Calculations on RbBrF2 (R-3m) with PET-MAD-S 1.6 (machine-learned potential) yield a V/N of 27.0 Å³ per atom. With r2SCAN50, we obtain for CdZn<sub>2</sub>S<sub>3</sub> (No. 160) a calculated band gap of 5.40 eV. Calculations on cubic Mn<sub>2</sub>FeGa (-3% biaxial strain in the (001) plane) with PBEsol (remark: doubtful; without LO-TO splitting) yield a highest phonon wavenumber at q = 0 (without LO–TO splitting) of 297 1/cm. Calculations on WCo<sub>2</sub>Ni (No. 123) with LDA (remark: doubtful: the average over energy may be far from the value at the Fermi level itself, and can even change the other way) yield a density of states within about 0.2 eV of the Fermi energy of 0.524 states/eV per atom. With PBEsol, we obtain for AuCd<sub>2</sub>GaTe<sub>4</sub> (No. 121) a C<sub>44</sub> of 22.13 GPa, a Poisson's ratio (Voigt–Reuss–Hill average) of 0.343, a longitudinal acoustic velocity (polycrystalline average) of 3.254 km s⁻¹, a transverse sound velocity v<sub>t</sub> of the polycrystalline aggregate of 1.591 km s⁻¹ and a Debye temperature from elastic constants of 168.0 K. Calculations on Sr<sub>5</sub>CaAs<sub>4</sub>P<sub>2</sub> (No. 38) with r2SCAN yield an average electron effective mass of 0.22 mₑ. Calculations on NaAgF<sub>2</sub> (No. 11) with r2SCAN yield a V/N of 13.3 Å³ per atom. Calculations on Sc2TaNbO8 (P2) with PBEsol (remark: without LO-TO splitting) yield a highest phonon wavenumber at q = 0 (without LO–TO splitting) of 812 1/cm. With r2SCAN, we obtain for Pb<sub>3</sub>Sn<sub>3</sub>S<sub>4</sub>Se<sub>2</sub> (No. 156) (+1% uniaxial strain along [0001]) a ⟨ε<sub>⊥</sub>⟩ of -0.337 %. Calculations on K2InLiTeSe (I212121) (on the lattice of K2NaLiTeSe) with BEEF-vdW yield a calculated band gap of 0.00 eV. With PBEsol, we obtain for c-Zr<sub>3</sub>N<sub>4</sub> (No. 220) (-2% biaxial strain in the (001) plane) (remark: without LO-TO splitting) a highest phonon wavenumber at q = 0 (without LO–TO splitting) of 676 1/cm. Calculations on BaSrTe2 (R-3m) with MACE-MPA-0 (machine-learned potential) (remark: without LO-TO splitting) yield a highest phonon wavenumber at q = 0 (without LO–TO splitting) of 125 1/cm. With rVV10, we obtain for ZrTiTe4 (P2/m) (-3% uniaxial strain along [001]) a minimum optical phonon frequency ω<sub>min</sub> at the Γ point (imaginary modes negative) of 75.42 1/cm. In the lab, H2 (solid, P63/mmc) shows an optical gap of 10.9 eV (electronic excitation threshold at zero pressure). With r2SCAN+D3(BJ), we obtain for H (No. 205) (at 4 GPa) (remark: doubtful: two programs disagree under rVV10) a calculated band gap of 8.82 eV. With r2SCAN+rVV10, we obtain for HfPtPdAu (No. 119) an E<sub>f</sub> of -0.87 eV atom⁻¹. With PBEsol, we obtain for Pd<sub>3</sub>InSnSe<sub>2</sub> (No. 166) an E<sub>f</sub> of -0.45 eV atom⁻¹. Measurements on VPt (P4/mmm) find a volume of 14.08 Å³/atom (diffraction). Calculations on VPt (No. 123) with optB86b-vdW yield a V/N of 14.0 Å³ per atom. Calculations on TaAl (No. 71) with MS2 yield a V/N of 17.1 Å³ per atom. With MACE-MPA-0 (machine-learned potential), we obtain for Al<sub>2</sub>TaC<sub>3</sub> (No. 164) (-2% biaxial strain in the (10-10) plane) a V/N of 10.2 Å³ per atom. Calculations on ordered RaBa<sub>1.5</sub>Sr<sub>0.5</sub>Se<sub>3</sub> (No. 8) with r2SCAN yield an E<sub>f</sub> of -2.33 eV atom⁻¹. With PBEsol, we obtain for ScInW2O8 (P-3m1) a C<sub>33</sub> of 37.29 GPa, a C<sub>44</sub> of 12.40 GPa, a Poisson's ratio (Voigt–Reuss–Hill average) of 0.297, a longitudinal acoustic velocity (polycrystalline average) of 3.440 km s⁻¹, a transverse sound velocity v<sub>t</sub> of the polycrystalline aggregate of 1.847 km s⁻¹ and a Debye temperature from elastic constants of 235.2 K. Calculations on Al<sub>2</sub>B<sub>3</sub>N<sub>5</sub> (No. 160) (-0.75% biaxial strain in the (0001) plane) with r2SCAN+D3(BJ) yield an E(ε) − E(0) of 1.867 meV/atom and an average in-plane stress (σ<sub>xx</sub> + σ<sub>yy</sub>)/2 (tensile > 0) of -5.318 GPa. Calculations on Zn<sub>2</sub>Sn (No. 225) with HSE06 (remark: without LO-TO splitting) yield a highest phonon wavenumber at q = 0 (without LO–TO splitting) of 136 1/cm. With HSE06, we obtain for cubic spinel MgV<sub>2</sub>O<sub>4</sub> (+3% biaxial strain in the (001) plane, other dimensions held) (remark: not the ground state) a magnetization M of 0.57 μ_B/atom.